Computed values

tiemannite (mercury(II) selenide) by DFT-PBEsol => volume 29.0 Å3/atom; vs lab value: volume 27.98 Å³/atom (diffraction)
zinc blende cadmium(II) selenide by OFR2 => volume 28.2 Å3/atom; vs lab value: CdSe (P63mc): volume 28.05 Å³/atom (diffraction)
Heusler FeCo2Ge, uniaxially strained by +1.2% along [110] by SevenNet-0 (machine-learned potential) => volume 11.8 Å3/atom
Zr3AgZn2 (P4/mmm) by MACE-MPA-0 (machine-learned potential) => volume 19.1 Å3/atom
AgAu4Sn (F-43m) by DFT-PBEsol => volume 19.2 Å3/atom
Ni2Ge (dinickel germanide) (P63/mmc), (11-20) plane strained biaxially by -0.5% by HISS => volume 11.2 Å3/atom
ZrRuFeSi (F-43m) by r2SCAN+rVV10 => volume 13.8 Å3/atom
TiNBr (titanium nitride bromide) (R-3m), uniaxially strained by -1% along [11-20] by vdW-DF-cx => volume 16.0 Å3/atom; vs lab value: unstrained TiNBr (Pmmn): volume 18.26 Å³/atom (diffraction)
KRbTe (F-43m) by PET-OMAD-S (machine-learned potential) => volume 47.2 Å3/atom
V2NbMoSi4 (Pmm2) by HISS => volume 13.8 Å3/atom
In4S2Te3Se (P1), (010) plane strained biaxially by +1% by DFT-HSE06 => volume 33.6 Å3/atom
NaMoTl2F6 (Fm-3m), (111) plane strained biaxially by +1% by r2SCAN+rVV10 => volume 15.7 Å3/atom; vs lab value: unstrained NaMoTl2F6 (Fm-3m): volume 16.17 Å³/atom (diffraction)
La4Ti3O12 (R-3), (0001) plane strained biaxially by +2.25% by DFT-PBEsol => volume 12.4 Å3/atom; vs lab value: unstrained La4Ti3O12 (R-3): volume 12.33 Å³/atom (diffraction)
LaLuNb2O8 (Cm) by DFT (LDA) => volume 13.0 Å3/atom
AlSiCN (P3m1) by DFT-PBEsol => volume 10.4 Å3/atom
ordered MgAl1.5In1.5 (C222) by DFT-HSE06 => volume 21.1 Å3/atom
PtNi3S6 (R3) by DFT-PBEsol => volume 15.0 Å3/atom
TiTa2Si6 (C222) by BEEF-vdW => volume 14.4 Å3/atom
ordered AlP0.75As0.25 (I-42m), uniaxially strained by +2.4% along [001] by DFT-r2SCAN => volume 21.2 Å3/atom
ordered In0.75Ga0.25As (Pmm2) by rev-vdW-DF2 => volume 28.0 Å3/atom
YVO4 (yttrium vanadate) (Cmcm) by DFT-r2SCAN => volume 14.9 Å3/atom; vs lab value: YVO4 (I41/amd): volume 13.28 Å³/atom (diffraction)
Li2TlAlSe4 (I-4), (001) plane strained biaxially by -1% by MS2 => volume 24.8 Å3/atom
PbSn5Se6 (C2/m) by DFT-HSE06 => volume 27.6 Å3/atom
K2LiIrCl6 (I4/m) by DFT-r2SCAN => volume 23.4 Å3/atom
CoNi3Al2 (P2/m) by SevenNet-l3i5 (machine-learned potential) => volume 11.6 Å3/atom
SnCd4Se2Te3 (R3m) by PET-MAD-S 1.6 (machine-learned potential) => volume 26.7 Å3/atom
Cs3Ga3SbAs2H3 (R3) by PET-MAD-S 1.6 (machine-learned potential) => volume 25.5 Å3/atom
MgLuAlO4 (Imma) by DFT-r2SCAN => volume 11.5 Å3/atom
PdNi2InSb (P3m1), at 7.5 gigapascals by AM05 => volume 15.3 Å3/atom
ordered Ta0.5Nb0.5Co3 (Fm-3m), (110) plane strained biaxially by +2% by r2SCAN+rVV10 => volume 11.9 Å3/atom
In6NP2As3 (P3m1), (0001) plane strained biaxially by -1% by LC-ωPBE => volume 23.6 Å3/atom
Cd3Mg4S6Se (R3m) by DFT-PBEsol => volume 24.0 Å3/atom